Simulation summary

compound	symmetry	functional	volume [Å³/atom]	experimental value
LaPt4	I4/mmm	HSE	19	-
TaGdO₄	P2/c	r²SCAN	13	volume 12.61 Å³/atom (diffraction)